DFT results

FeLa₂O₆Si in P1̄ was studied in PW91 (remark: not the ground state), where its magnetization M equals 0.40 μ_B/atom.
Within DFT-r2SCAN, CuFeO₈Se₂ in C2/m is found to have a magnetization M of 0.00 μ_B/atom.
MoO₆Pb₂Ti in Fm3̄m was studied in DFT-r2SCAN (remark: doubtful), where its magnetization M equals 0.20 μ_B/atom.
CuSb2VO6 in P21/c was studied in DFT-r2SCAN, where its magnetization M equals 0.00 μ_B/atom.
Cu₃NiPt in R3m (+3% biaxial strain in the (0001) plane, other dimensions held) was studied in DFT-PBEsol, where its magnetization M equals 0.09 μ_B/atom.
Within DFT-PBEsol, cubic CuO₄Rh₂ is found to have a magnetization M of 0.11 μ_B/atom.
Ca₂Cr₂O₅ in Pbam (-2% biaxial strain in the (001) plane) was studied in DFT-HSE06 (remark: not the ground state), where its magnetization M equals 0.67 μ_B/atom.
CuRh in P6̄m2 was studied in AM05 (remark: doubtful), where its magnetization M equals 0.11 μ_B/atom.
Within DFT-PBE, γ′-Ni3Al in Pm-3m (at 4 GPa) is found to have a magnetization M of 0.16 μ_B/atom. Experiment gives Ni3Al (L12, Pm-3m) at ambient pressure a saturation moment per atom of 0.0575 μB.
Within DFT-PBEsol, RuRhCo2 in Cm (+1% biaxial strain in the (010) plane) is found to have a magnetization M of 0.79 μ_B/atom.
B2 CoFe was studied in r²SCAN+rVV10, where its magnetization M equals 2.40 μ_B/atom. As measured, it has a net moment of 2.42 μB/atom (at room temperature, by vibrating sample magnetometry, on an annealed powder).
Within DFT-PBE, CoCuNiSn in P2₁/m (-0.75% uniaxial strain along [001]) is found to have a magnetization M of 0.32 μ_B/atom.
PrAlSn in I41md (+3% biaxial strain in the (001) plane) was studied in rSCAN, where its magnetization M equals 0.83 μ_B/atom.
Within DFT-PBE, CrMnP₈ in C2 is found to have a magnetization M of 0.13 μ_B/atom.
F₃LiMn in P2₁3 was studied in DFT-PBEsol (remark: not the ground state), where its magnetization M equals 1.00 μ_B/atom.
Within TPSS, MnSe₆Sr₂Ti in Fm3̄m is found to have a magnetization M of 0.37 μ_B/atom.
Within RPBE, HgMnSSe in P3m1 is found to have a magnetization M of 1.25 μ_B/atom.
Within vdW-DF2, Hg₃Mn in P4/mmm is found to have a magnetization M of 0.00 μ_B/atom.
Within DFT-PBE, Cr2OTeBr2 in Pmm2 is found to have a magnetization M of 1.08 μ_B/atom.
PdRuSi in P6̄2m (+2% biaxial strain in the (0001) plane) was studied in DFT-r2SCAN, where its magnetization M equals 0.18 μ_B/atom.
A sheet of VAsBr was studied in HSEsol, where its magnetization M equals 0.33 μ_B/atom.
Ni₅Pt in P2/m was studied in DFT-PBE, where its magnetization M equals 0.59 μ_B/atom.
Within DFT-r2SCAN, Na2MnC2O6 in P21/c is found to have a magnetization M of 0.00 μ_B/atom.
Within PBE+U, BaBiMnP in I4/mmm is found to have a magnetization M of 0.00 μ_B/atom.
Within DFT-PBE, AsIn₂Ni₈ in P4/mmm is found to have a magnetization M of 0.00 μ_B/atom.
Within DFT-PBEsol, Mn2CoNi in Fm-3m (at 6 GPa) is found to have a magnetization M of 2.19 μ_B/atom.
Within DFT-PBE, Nd₂O₂Se in P3̄m1 (+1% biaxial strain in the (0001) plane) is found to have a magnetization M of 1.20 μ_B/atom.
Within HSEsol, Hf₂O₈VZr in Cmmm is found to have a magnetization M of 0.08 μ_B/atom.
GeMn₃ in Pm3̄m was studied in DFT (LDA), where its magnetization M equals 1.20 μ_B/atom. When GeMn3 (D0_22, I4/mmm) is measured, the saturation moment per atom is 0.23 μB (298 K, composition Mn3.4Ge).
Within DFT-r2SCAN, Ag₂F₄MnO in Cmcm is found to have a magnetization M of 0.41 μ_B/atom.
Cu₂GaMnTe₄ in I4̄ was studied in DFT-PBEsol, where its magnetization M equals 0.50 μ_B/atom.
Co₂FeNi in P4/mmm (-1% biaxial strain in the (100) plane) was studied in DFT-PBEsol, where its magnetization M equals 1.57 μ_B/atom.